Simulation summary

## Ti₂W₅ (C2/m)
r2SCAN meta-GGA results
D_calc: 15.16 g/cc
average nearest-neighbor distance: 2.704 Å
a-axis length: 10.06 Å
unit cell dimension b: 3.150 Å
unit-cell parameter c: 7.095 Å
∠(a, c) of the conventional cell: 98.47 deg

## PbGeSi (P3̄m1), +2.4% biaxial strain in the (0001) plane
HSE06 hybrid DFT results
volume: 26.2 Å³ per atom

## NiCrF5 (C2/c)
HSEsol results
largest local magnetic moment (spin contribution): 2.875 μ_B

## Hg₇Al (Fm3̄m)
DFT (PBEsol) results
density of electronic states g(E) within roughly 0.2 eV on either side of the Fermi level: 0.305 states/eV per atom
G_VRH: 4.77 GPa
Hill-averaged Young's modulus: 13.79 GPa
elastic modulus C11: 46.68 GPa
elastic modulus C12: 39.98 GPa
elastic modulus C44: 6.04 GPa

## LaLuMn2Al6 (Fm-3m)
r2SCAN meta-GGA results
heat of formation: -0.18 eV atom⁻¹

## Fe₃As (P6₃/mmc)
HSE06 hybrid DFT results
softest optical mode frequency at q = 0 (negative if unstable): 97.32 cm⁻¹

## La₂PtNi₃ (R3̄m)
r2SCAN meta-GGA results
density of electronic states g(E) within roughly 0.2 eV on either side of the Fermi level: 0.544 states/eV per atom
G_VRH: 39.23 GPa
Hill-averaged Young's modulus: 106.2 GPa
elastic modulus C11: 176.2 GPa
elastic modulus C12: 93.37 GPa
elastic modulus C13: 94.81 GPa

## MnB4 (Pnnm), +1% biaxial strain in the (100) plane
PET-OMat-S (machine-learned potential) results
volume: 7.3 Å³ per atom
measured: unstrained MnB4 (C2/m): volume = 7.33 Å³/atom (diffraction)

## Cs₃Ag₂I (P4/mmm)
HSE06 hybrid DFT results
calculated band gap: 0.45 eV

## Zn2Fe3Ge (R-3m), spins parallel
MS-B86bl results
calculated band gap: 0.00 eV

## In₂BiS₄ (Imma)
HSE06 hybrid DFT results
remark: doubtful: the average over energy may be far from the value at the Fermi level itself, and can even change the other way
density of electronic states g(E) within roughly 0.4 eV on either side of the Fermi level: 0.223 states/eV per atom

## Al4SiO4 (Cmc21)
r2SCAN meta-GGA results
volume: 15.5 Å³ per atom

## MgAg₂SiSe₄ (I4̄2m)
r2SCAN meta-GGA results
heat of formation: -0.60 eV atom⁻¹

## ZnAl4P4S (R3m)
rSCAN results
direction-averaged hole mass mh (harmonic mean): 0.469 m_0

## Sc₄AlInSi₄ (P4/m), +4.5% shear strain between [110] and [001]
DFT (PBEsol) results
optical reflectivity at a wavelength of 589 nm: 52.94 %
real refractive index (589 nm): 3.998
extinction coefficient k at 589 nm: 3.000
real refractive index (193 nm): 1.448
extinction coefficient k at 193 nm: 2.661

## B4P3As (I-42m)
PET-OMat-S (machine-learned potential) results
incompressibility: 142 GPa